{"compound": "Rb2CdPb", "space_group": "Cmcm, no. 63", "method": "HSE06 hybrid DFT", "theoretical band gap Eg [eV]": 0.32}
{"compound": "MgAgAs-type LuNiSb", "method": "BLYP", "theoretical band gap Eg [eV]": 0.26}
{"compound": "γ-selenium dioxide", "space_group": "Pmc2_1, no. 26", "system": "strained +1.8% in shear between [001] and [100]", "method": "HSE06+D3(BJ)", "theoretical band gap Eg [eV]": 5.08}
{"compound": "GaAl4B3N8", "space_group": "P3m1, no. 156", "method": "GW (G0W0@r²SCAN)", "theoretical band gap Eg [eV]": 2.27}
{"compound": "scandium(III) sulfide", "space_group": "Fddd, no. 70", "method": "PBE0", "theoretical band gap Eg [eV]": 2.69, "experiment": "band gap = 2.8 eV"}
{"compound": "niobium ditelluride", "space_group": "P6_3/mmc, no. 194", "system": "(0001) biaxial strain, ε = +2%", "method": "HSE06+D3(BJ)", "theoretical band gap Eg [eV]": 0.00, "experiment": "unstrained NbTe2 (C2/m): band gap = 0 eV (a metal, no gap)"}
{"compound": "Ta12RhAuSb2", "space_group": "Pmm2", "method": "HSE06 hybrid DFT", "theoretical band gap Eg [eV]": 0.00}
{"compound": "Sc2Pd4ZnIn", "space_group": "C2, no. 5", "method": "GGA-PBEsol", "theoretical band gap Eg [eV]": 0.00}
{"compound": "CsKAu2Cl8", "space_group": "C2, no. 5", "system": "strained +3% in shear between [010] and [001]", "method": "HSE06 hybrid DFT", "theoretical band gap Eg [eV]": 3.35}
{"compound": "WAlO4", "space_group": "Cmmm, no. 65", "system": "(001) biaxial strain, ε = +1.5%", "method": "r²SCAN-L", "theoretical band gap Eg [eV]": 0.00}
{"compound": "CrVO4-type gallium phosphate", "system": "using the AlPO4 cell parameters", "method": "r2SCAN meta-GGA", "theoretical band gap Eg [eV]": 4.46, "experiment": "unstrained GaPO4 (P3121): band gap = 7.1 eV"}
{"compound": "WS2", "space_group": "P-6m2", "system": "+1.5% biaxial strain in the (0001) plane", "method": "HLE17", "theoretical band gap Eg [eV]": 1.07, "experiment": "WS2 (P-6m2): optical gap = 1.97 eV (film, 1 layer, optical absorption edge)"}